Formula, Symmetry, Case, Method, Remark, Result, measured
RbSnF3, P31c, -, PBEsol, -, magnetic moment 0.00 μ_B/atom, -
V2Ni2Sr4O11, R-3m, -, "a learned potential, harmonic, on a structure that the potential relaxed and DFT didn't", -, "frequency of the softest zone-centre optic mode with a machine-learning interatomic potential (negative when imaginary) -151 cm^-1; highest zone-centre mode wavenumber from an ML force field neglecting LO/TO splitting 929 cm^-1; lowest phonon frequency at cell-doubling wavevectors from a machine-learning potential (negative if imaginary) -151 cm^-1; frequency of the most unstable phonon mode with a machine-learned interatomic potential (negative, or 0 if all modes are stable) -151 cm^-1; upper limit of the phonon spectrum predicted by an ML potential 971 cm^-1", -
MnHfSb2, P-3m1, -, r2SCAN+rVV10, -, atomic volume 23.0 A^3/atom, -
SrZnOsO5, C2/c, -, r2SCAN, the magnetic order is undecided, maximum local moment m_max 0.86 μB; saturation magnetisation μ_0M_s 0.22 T; magnitude of the spin polarisation of the Fermi-level density of states 100 %; FM stabilisation energy against the most favourable competing order 3.7 meV per magnetic atom, -
zinc-blende ZnS, -, -, "r2SCAN, static, by perturbation theory", -, static powder SHG coefficient 8.42 pm/V; largest zero-frequency second-harmonic coefficient d for co-polarized fields 11.51 pm/V, -
BeB2C4, Cm, -, r2SCAN, -, magnetic moment 0.00 μ_B/atom, -
ThAgNSe, P4/nmm, -, HSEsol, -, formation enthalpy -1.44 eV atom⁻¹, -
AgMg5, P-62m, without spin polarization, r2SCAN, -, mass density 3.04 g/cm3; cohesive energy Ec 1.95 eV atom⁻¹; D(EF) 0.28 per eV per atom, -
Mn3Na2RbP3, P4/nmm, -, r2SCAN, -, magnetic moment 0.00 μ_B/atom, -
Pt2PdNiO6, Cmmm, -, r2SCAN+U, -, maximum local moment m_max 1.73 μB; saturation magnetisation μ_0M_s 0.00 T; FM stabilisation energy against the most favourable competing order -4 meV per magnetic atom, -
IrLaB, P4/nmm, without spin polarization, PBE, -, calculated bandgap 0.00 eV, -
tetragonal CsAuCl3, I4/mmm, -, PBE, -, mass density 4.40 g/cm3; energy above the convex hull of competing phases -8 meV per atom; cohesive energy Ec 2.71 eV atom⁻¹, -
PdCa2N2, Immm, -, HSEsol, -, formation enthalpy -0.48 eV atom⁻¹, -
K2BaSrAs2, P-6m2, -, r2SCAN+rVV10, -, energy above the convex hull of competing phases 19 meV per atom, -
Fe2PO4Cl, Fddd, -, r2SCAN+U, -, atomic volume 13.4 A^3/atom, Fe2PO4Cl (C2/c): volume = 13.54 Å³/atom (diffraction)
bcc Ta, -, -, PBE, -, atomic volume 18.3 A^3/atom, volume = 18.06 Å³/atom (diffraction)
Re2EuB6, Immm, -, PBE, -, magnetic moment 0.71 μ_B/atom, -
ReWHf, Cmcm, -, r2SCAN, -, mass density 17.16 g/cm3; energy above the convex hull of competing phases -15 meV per atom; cohesive energy Ec 7.61 eV atom⁻¹; D(EF) 0.58 per eV per atom, -
Ga6Ir6Y5, Im-3m, without spin polarization, r2SCAN, -, formation enthalpy -0.73 eV atom⁻¹, -
LuCl3, P63/mmc, -, r2SCAN+rVV10, -, magnetic moment 0.00 μ_B/atom, -
Pb2CsF5, I4/mcm, -, PBE, -, mass density 6.09 g/cm3; energy above the convex hull of competing phases 47 meV per atom; cohesive energy Ec 3.96 eV atom⁻¹, -
Sr2Rh2Sn, Fdd2, -, r2SCAN, -, incompressibility 51 GPa, -
TiNI, Pca21, -, r2SCAN+rVV10, -, formation enthalpy -1.27 eV atom⁻¹, -
Sr2CoTeO6, P21/c, -, r2SCAN+U, -, calculated bandgap 2.49 eV, -
MnSrO2, R-3m, -, r2SCAN+U, -, maximum local moment m_max 4.35 μB; saturation magnetisation μ_0M_s 0.00 T; FM stabilisation energy against the most favourable competing order -2 meV per magnetic atom, -
CaB2O4, C2/c, -, r2SCAN+rVV10, -, calculated bandgap 6.00 eV, -
Ag2S, R-3m, -, r2SCAN+D4, -, mass density 6.00 g/cm3; energy above the convex hull of competing phases 63 meV per atom, Ag2S (P21/c): density = 7.32 g/cm³ (293 K)
CuMnO4H2, Cm, -, r2SCAN+rVV10, -, calculated direct band gap 1.47 eV, -
MoNiNaF6, P321, -, r2SCAN+U, -, magnetic moment 0.11 μ_B/atom, -
Cu2Ni6O9H2, C2/m, -, r2SCAN+rVV10, -, maximum local moment m_max 1.57 μB; saturation magnetisation μ_0M_s 0.00 T, -
TaB2, P-6m2, -, r2SCAN, -, mass density 11.23 g/cm3; cohesive energy Ec 7.35 eV atom⁻¹; D(EF) 0.35 per eV per atom, "TaB2 (AlB2 type, P6/mmm): density = 12.6 g/cm³ (X-ray); TaB2 (hexagonal, P6/mmm): cohesive energy = 7.37 eV per atom (atomization energy from thermochemical data at 298 K)"
TiMnRb2Cl6, C2/m, -, r2SCAN+U+rVV10, -, atomic volume 26.1 A^3/atom, -